| Crystal | Space group | Case | expt. | Functional | Remark | Calculated band gap [eV] |
|---|---|---|---|---|---|---|
| Cd2SeTe | P4/nmm | - | - | HSE06 | - | 0.00 |
| BaSiSe$_{3}$ | C2/m | - | - | revM11 | - | 7.82 |
| MgAg$_{3}$B | P6$_{3}$/mmc | at the lattice parameters of MgRh$_{3}$B | - | LAK | - | 0.00 |
| AlWN$_{3}$ | Ama2 | - | - | evGW0@PBEsol | - | 2.80 |
| MnAlH$_{6}$ | R$\bar{3}$ | - | - | HSE06 | doubtful: it relaxed to a cell whose proportions differ from the given one's by over 8% | 0.00 |
| CuCd2GaO4 | I-42m | - | - | r2SCAN+rVV10 | - | 0.00 |
| Ga3AlBP5 | R3m | -2.25% uniaxial strain along [11-20] | - | r2SCANh | - | 1.50 |
| Cu$_{5}$Ge | C2/m | - | - | HISS | - | 0.00 |
| CdZn$_{2}$Se$_{3}$ | P3m1 | at a pressure of 4.5 GPa | - | WC | - | 0.81 |
| InGeSb | P213 | - | - | HSE06 | - | 0.00 |
| Pd$_{4}$Au$_{3}$Al | I4/mmm | at the lattice parameters of Pd$_{4}$Zn$_{3}$Al | - | r2SCAN+SOC | - | 0.00 |
| Li$_{2}$PbBr$_{4}$ | C2/m | - | - | DD-RSH-CAM+SOC | - | 4.47 |
| Ba$_{2}$MgH$_{6}$ | P$\bar{3}$m1 | - | - | HSE06 | - | 3.89 |
| MgCd2Be2Te5 | I-4m2 | - | - | HSE06 | - | 2.46 |
| TaCuZn$_{2}$ | P4mm | - | - | HSE06 | - | 0.00 |
| ScTiCu$_{4}$ZnAl | P4/mmm | - | - | HSE06 | - | 0.00 |
| Ba$_{2}$Sr$_{2}$AsSbI$_{2}$ | P2/m | - | - | HSE06 | - | 1.60 |
| Zn2SiO4 | I-42d | at 9 GPa | Zn2SiO4 (willemite, R-3) at ambient pressure: band gap 5.4 eV | HSE06 | - | 5.04 |
| AlVO4 | Cmcm | - | - | r2SCAN | - | 3.54 |
| SrCu2Te2 | Fmmm | - | - | r2SCAN0 | - | 2.07 |
| CrW$_{2}$ | C2/m | at the lattice parameters of VW$_{2}$ | - | vdW-DF3-opt1 | - | 0.00 |
| Tl2CdF4 | I4/mmm | - | - | rev-vdW-DF2 | - | 3.52 |
| AgRhO$_{2}$ | P6$_{3}$/mmc | at the lattice parameters of AuRhO$_{2}$ | AgRhO2 (R-3m): optical gap 1.7 eV (the onset of absorption, at an unstated temperature, by diffuse reflectance, on a powder in KBr) | HSE06 | - | 2.24 |
| CaGaH$_{5}$ | P2$_{1}$ | - | - | AK13 | - | 4.31 |